First-principles data

- zincblende HgSe: PBEsol+D3(BJ) shear modulus (Hill average) 15.83 GPa, Young's modulus (Hill average) 44.29 GPa, elastic constant C44 24.22 GPa, transverse speed of sound in a polycrystal 1.374 km/s, elastic Debye temperature 153.1 K; vs lab value: shear modulus 14.8 GPa (isotropic average of measured elastic constants), C44 22 GPa (cubic), Debye temperature 152 K (zinc blende, from elastic constants)
- TaHf₆C₄N₃ (R3m): PET-OMat-S (machine-learned potential) shear modulus (Hill average) 163.2 GPa, Young's modulus (Hill average) 402.0 GPa, elastic constant C11 460.1 GPa, elastic constant C12 140.9 GPa, elastic constant C13 150.3 GPa, elastic constant C33 445.4 GPa
- Cu (Fm-3m): WC (remark: doubtful) shear modulus (Hill average) 58.74 GPa, Young's modulus (Hill average) 158.5 GPa, elastic constant C11 215.8 GPa, elastic constant C12 155.1 GPa, elastic constant C44 91.22 GPa, Poisson's ratio (Hill average) 0.349; vs lab value: shear modulus 48.3 GPa (fcc), Young's modulus 117 GPa (fcc), C11 169 GPa (fcc), C12 121.4 GPa (cubic, single crystal, 298 K), C44 75.4 GPa (single crystal, 298 K, adiabatic), Poisson's ratio 0.36 (commercially pure)
- Ni₄PtSi₁₀ (R3̄m): SevenNet-0 (machine-learned potential) shear modulus (Hill average) 17.57 GPa, Young's modulus (Hill average) 50.77 GPa, elastic constant C11 175.9 GPa, elastic constant C12 142.7 GPa, elastic constant C13 138.2 GPa, elastic constant C33 191.1 GPa
- PbAs₂O₆ (P3̄1m): PET-OMat-S (machine-learned potential) shear modulus (Hill average) 55.34 GPa, Young's modulus (Hill average) 142.9 GPa, elastic constant C11 252.5 GPa, elastic constant C12 101.8 GPa, elastic constant C13 56.64 GPa, elastic constant C33 147.1 GPa
- WAgO₃ (Pm3̄m): PBE shear modulus (Hill average) 64.33 GPa, Young's modulus (Hill average) 176.0 GPa, elastic constant C11 421.2 GPa, elastic constant C12 122.2 GPa, elastic constant C44 33.60 GPa, Poisson's ratio (Hill average) 0.368
- Na4BaS2Br2 (P4/mmm): PBEsol (remark: doubtful: the cell is unstable against strain in DFT) shear modulus (Hill average) 7.40 GPa, Young's modulus (Hill average) 19.92 GPa, elastic constant C11 36.20 GPa, elastic constant C12 17.77 GPa, elastic constant C13 14.30 GPa, elastic constant C33 30.80 GPa
- ZrSiC2 (P3m1): PBE shear modulus (Hill average) 32.16 GPa, Young's modulus (Hill average) 90.38 GPa, elastic constant C11 270.1 GPa, elastic constant C12 90.74 GPa, elastic constant C13 97.19 GPa
- Zn₂CdSeTe₂ (Cm): Stillinger-Weber (force field) shear modulus (Hill average) 25.19 GPa, Young's modulus (Hill average) 66.06 GPa, Poisson's ratio (Hill average) 0.311, longitudinal speed of sound in a polycrystal 4.019 km/s, transverse speed of sound in a polycrystal 2.103 km/s, elastic Debye temperature 230.5 K
- PtKS₆I (P3̄1c): PET-OMat-S (machine-learned potential) shear modulus (Hill average) 7.97 GPa, Young's modulus (Hill average) 20.99 GPa, highest zone-centre vibration of the computed cell 347.4 cm⁻¹, energy relative to the P312 order 0.065 meV/atom
- SnCdSrH₂ (P3m1): PBEsol shear modulus (Hill average) 28.24 GPa, Young's modulus (Hill average) 68.92 GPa, elastic constant C11 98.68 GPa, elastic constant C12 36.66 GPa, elastic constant C13 20.86 GPa, elastic constant C33 46.81 GPa
- ordered InSb₀.₈As₀.₂ (Imm2): PBE shear modulus (Hill average) 20.12 GPa, Young's modulus (Hill average) 51.40 GPa